Simulation summary

Crystal & Space group & Case & Functional & Remark & Result & experimental value \\
\hline
InGaTe5 & I-4 & - & GGA-PBEsol & - & formation enthalpy -0.20 eV/atom & - \\
monoclinic ordered Ba1.5Sr1.5OSe2 & C2 & - & MACE-MPA-0+D3(BJ) (machine-learned potential) & - & cell volume per atom 28.1 Å³ per atom & - \\
rhombohedral Pb3SnO6 & R-3 & +1% uniaxial deformation along [11-20] & MACE-MPA-0+D3(BJ) (machine-learned potential) & - & elastic strain energy 0.625 meV per atom; applied uniaxial stress (σ > 0 for tension) 1.386 GPa & - \\
tetragonal Ca2GaSn & P4/mmm & - & PET-OMat-S (machine-learned potential) & - & c44 31.22 GPa; ν (Hill average) 0.272; polycrystalline longitudinal sound velocity 3.860 km s⁻¹; aggregate shear-wave velocity V_S 2.161 km s⁻¹; Debye temperature Θ_D from the average sound velocity 238.9 K & - \\
Sc2Co2Al & Immm & - & HSE06 hybrid DFT & - & cell volume per atom 15.5 Å³ per atom & - \\
tetragonal RuRh2Al3 & P4/mmm & - & r2SCAN meta-GGA & - & intrinsic resistivity at 300 K 5.2 uOhm cm & - \\
hexagonal CrSe (chromium(II) selenide) & P63/mmc & - & TM & - & average DOS within approximately ±0.4 eV of the Fermi level 0.590 states/eV per atom; spin polarization around the Fermi energy 36.44 %; largest atomic spin magnetic moment 3.518 μB & ordered moment 2.9 μB (powder, for Cr, in the basal plane, neutron diffraction) \\
Nb2Mo3 & I4/mmm & - & N12 & - & cell volume per atom 16.2 Å³ per atom & - \\
trigonal Pt3Pd2 & P-3m1 & - & RPA@r²SCAN & - & formation enthalpy -0.02 eV/atom & - \\
trigonal InAl2SbAs2 & P3m1 & - & RPA@r²SCAN & - & formation enthalpy -0.41 eV/atom & - \\
monoclinic IrRhPt10 & C2/m & +4.5% (001) biaxial strain & HSE12 & doubtful & elastic strain energy 23.77 meV per atom & - \\
tetragonal CaYPt2 & P4/mmm & +1.5% uniaxial deformation along [001] & r2SCAN meta-GGA & without LO-TO splitting & maximum zone-center phonon frequency (no LO-TO splitting) 227 cm^-1 & - \\
cubic ReSi (rhenium monosilicide) & P213 & - & DFT-LDA & - & formation enthalpy -0.33 eV/atom & formation enthalpy -42.6 kJ/mol (298 K) \\
orthorhombic ordered Ga0.75Al0.25N & Amm2 & +3% uniaxial deformation along [001] & PBEsol on HSE06 bands with spin–orbit coupling & - & electron mobility averaged over all directions at 300 K 1632 cm²/(V s); electron mobility along the stress direction at 300 K 1606 cm²/(V s); mean electron mobility transverse to the applied stress at 300 K 1645 cm²/(V s); μ_h (300 K, directional average) 115.7 cm²/(V s); 300 K mobility of holes in the loading direction 81.63 cm²/(V s); average hole mobility perpendicular to the stress at 300 K 132.7 cm²/(V s) & Ga0.75Al0.25N (alloy, amorphous): electron mobility 63.1 cm²/(V s) (film, 4.6e+10 carriers per cm³, Hall mobility, undoped, pulsed laser deposited) \\
ScAlN2 & I41/amd & at 8 GPa & RS-DDH & - & computed smallest valence-to-conduction band gap at the same k-point 2.013 eV & - \\
AlB2P2As & I-4m2 & +1% biaxial strain in the (001) plane & SCAN & - & cell volume per atom 15.3 Å³ per atom & - \\